Simulation summary

LAK run on antifluorite Be₂C finished: elastic stiffness constant C33 = 614 GPa, elastic stiffness constant C44 = 222 GPa, elastic stiffness constant C66 = 222 GPa
r2SCAN run on NaLiHSiB₃O₈ (P2₁/c) finished: elastic stiffness constant C33 = 131 GPa, elastic stiffness constant C44 = 33.8 GPa, elastic stiffness constant C66 = 30.0 GPa
PBE+D3 run on 2H-GaS finished: elastic stiffness constant C33 = 38.9 GPa, elastic stiffness constant C44 = 9.5 GPa, elastic stiffness constant C66 = 41.4 GPa; vs observed: C33 35.8 GPa (β, single crystal, Brillouin scattering), C44 13.3 GPa (β, neutron scattering), C66 44.3 GPa (Brillouin scattering by Polian et al.)
optB86b-vdW run on RbTiO(PO4) (Pna21) finished: elastic stiffness constant C33 = 162 GPa, elastic stiffness constant C44 = 53.7 GPa, elastic stiffness constant C66 = 44.8 GPa
r2SCAN run on PbF₂ (Fm-3m) finished: elastic stiffness constant C33 = 113 GPa, elastic stiffness constant C44 = 23.1 GPa, elastic stiffness constant C66 = 23.1 GPa; vs observed: C44 24.54 GPa (cubic, single crystal, 300 K)
SCAN run on TiBe₁₂ (I4/mmm) finished: elastic stiffness constant C33 = 287 GPa, elastic stiffness constant C44 = 130 GPa, elastic stiffness constant C66 = 120 GPa
vdW-DF-cx run on wurtzite CuH finished: elastic stiffness constant C33 = 163 GPa, elastic stiffness constant C44 = 34.7 GPa, elastic stiffness constant C66 = 32.3 GPa
RPBE run on hexagonal CrH (P6₃/mmc) finished: elastic stiffness constant C33 = 448 GPa, elastic stiffness constant C44 = 182 GPa, elastic stiffness constant C66 = 128 GPa
rVV10 run on CaCu5-type LaNi5 (P6/mmm) finished: elastic stiffness constant C33 = 255 GPa, elastic stiffness constant C44 = 60.3 GPa, elastic stiffness constant C66 = 46.8 GPa; vs observed: C33 230 GPa (hexagonal), C44 59.9 GPa (hexagonal)
BLYP run on C15 TaV₂ (Fd-3m) finished: elastic stiffness constant C33 = 226 GPa, elastic stiffness constant C44 = 23.8 GPa, elastic stiffness constant C66 = 23.8 GPa
r²SCANh run on Cu₆Sn₅ (C2/c) finished: elastic stiffness constant C33 = 157 GPa, elastic stiffness constant C44 = 45.7 GPa, elastic stiffness constant C66 = 47.7 GPa
PBE0 run on AuIn₂ (Fm-3m) finished: elastic stiffness constant C33 = 83.4 GPa, elastic stiffness constant C44 = 25.0 GPa, elastic stiffness constant C66 = 25.0 GPa
r²SCAN0 run on rock-salt HfN (Fm-3m) finished: elastic stiffness constant C33 = 640 GPa, elastic stiffness constant C44 = 136 GPa, elastic stiffness constant C66 = 136 GPa; vs observed: C44 150 GPa (295 K, neutron scattering)
SCAN run on NaClO₃ (P2₁3) finished: elastic stiffness constant C33 = 64.2 GPa, elastic stiffness constant C44 = 14.1 GPa, elastic stiffness constant C66 = 14.1 GPa; vs observed: C44 11.7 GPa (at 298 K, by ultrasonic pulse superposition, on a single crystal)
revTPSS run on zinc-blende CdTe (F-43m) finished: elastic stiffness constant C33 = 48.0 GPa, elastic stiffness constant C44 = 18.3 GPa, elastic stiffness constant C66 = 18.3 GPa; vs observed: C44 20.2 GPa (at room temperature, on a single crystal)
HSE06 run on skutterudite RhAs₃ finished: elastic stiffness constant C33 = 261 GPa, elastic stiffness constant C44 = 84.1 GPa, elastic stiffness constant C66 = 84.1 GPa